Computed values

Crystal, Symmetry, Theory, Remark, Result, lab value
Ca5CuAu2, Pbam, r2SCAN, -, partial DOS of Ca 3d states at EF per eV and Ca atom 0.43; partial DOS of Cu 3d states at EF per eV and Cu atom 0.026; partial DOS of Au 5d states at EF per eV and Au atom 0.030, -
Ca3Au4Sb2, C2/m, r2SCAN, -, EFG tensor eigenvalue Vzz for Sb -19.6 ×10²¹ V/m²; asymmetry parameter of the electric field gradient at Sb 0.39; unsigned quadrupole coupling constant (QCC) of Sb 258 MHz; highest ν_NQR(Sb) 75.2 MHz, -
C3H3NOS2, P2_1/c, r²SCAN+rVV10, -, atomic volume 12.8 Å³/atom, "volume 13.11 Å³/atom (173 K, diffraction)"
Ca2PbVCl8, P2/m, r²SCAN+U+rVV10 shifted to the HSE06 gap, -, photon energy at which the direct absorption coefficient reaches 1 μm⁻¹ 4.53 eV; calculated absorption onset relative to the band gap 0.83 eV; photon energy at which the direct absorption coefficient reaches 10 μm⁻¹ 5.65 eV; direct absorption coefficient at 589 nm 0.00 per μm; ideal solar conversion efficiency of a 0.5 micron thick PV cell without phonon-assisted absorption 0.1 %, -
Pd3In2P, Cmcm, r2SCAN, -, EFG tensor eigenvalue Vzz for In -11.0 ×10²¹ V/m²; asymmetry parameter of the electric field gradient at In 0.83; unsigned quadrupole coupling constant (QCC) of In 206 MHz; highest ν_NQR(In) 32.3 MHz; EFG tensor eigenvalue Vzz for P 4.88 ×10²¹ V/m²; asymmetry parameter of the electric field gradient at P 0.33, -
Hf4CP2N, P-3m1, r2SCAN, -, L* (CIELAB colour) 75; a* (CIELAB colour) 4; colour coordinate b* 2; metric chroma C*ab 4, -
CaV5O7, P2_1/m, r²SCAN+U, -, "band gap pressure coefficient -2.4 meV/GPa; calculated dE_g/d ln V 0.43 eV; calculated direct-gap volume deformation potential aV 0.42 eV; normalized volume derivative of the magnetic moment, (V/M)(dM/dV) 0.25; bulk modulus 181 GPa", -
CsLiAc2S4, Cmcm, r²SCAN+rVV10, -, atomic volume 30.1 Å³/atom, -
TiTaW3, Cm, r2SCAN, -, dNN(W–W) 2.63 Å; NN Ti–W separation 2.68 Å; NN Ta–W separation 2.76 Å, -
Mo2NCl8, P2/c, r²SCAN+U+rVV10, -, CBM effective mass 32.00 m_0, -
YCo4Sn4Ge2, I-42m, r2SCAN, -, elastic tensor component C11 217 GPa; elastic tensor component C12 59.1 GPa; elastic tensor component C13 75.5 GPa; elastic tensor component C33 241 GPa; elastic tensor component C44 67.0 GPa; elastic tensor component C66 21.2 GPa, -
La2Ag2Al3, Cmcm, r2SCAN, -, "Drude plasma frequency 2.39 eV; vF,rms 2.75 ×10⁵ m/s; resistivity–mean free path product (ρλ) 25.8 ×10⁻¹⁶ Ω m²; smallest principal plasma frequency 1.94 eV; maximum plasma frequency 2.74 eV; product of resistivity and electron mean free path along the most favourable axis 21.6 ×10⁻¹⁶ Ω m²", -
SrAg2Zn2, I4/mmm, r2SCAN, -, atomic volume 21.6 Å³/atom, -
Hf3RhPd2Ga3, P-6, r2SCAN, -, bulk modulus B 163 GPa, -
TmAgGe, P-62m, HSE06, 4f levels left out, calculated electronic band gap 0.00 eV, -
SnTeSe3, P6_3mc, r²SCAN+rVV10, -, Im ε_inter at ħω = 0.5 eV 21; Im ε_inter at ħω = 0.75 eV 28; Im ε_inter at ħω = 1 eV 27; Im ε_inter at ħω = 1.25 eV 25; Im ε_inter at ħω = 1.5 eV 30; Im ε_inter at ħω = 2 eV 29, -